First-principles data

rhombohedral TlNi2Se3 (R-3m) was studied in r2SCAN+rVV10, where its static dielectric constant equals 26.3.

cubic NiGe3P4 (P-43m) was studied in r2SCAN, where its volume equals 18.9 Å³ per atom.

Within r2SCAN, orthorhombic GaZrF7 (Cmme) is found to have a net magnetic moment of 0.00 μB per atom.

Experimentally, TaSi2 (P6222) has a volume of 14.47 Å³/atom (diffraction). C40 TaSi2 (P6222) was studied in r2SCAN, where its volume equals 14.4 Å³ per atom.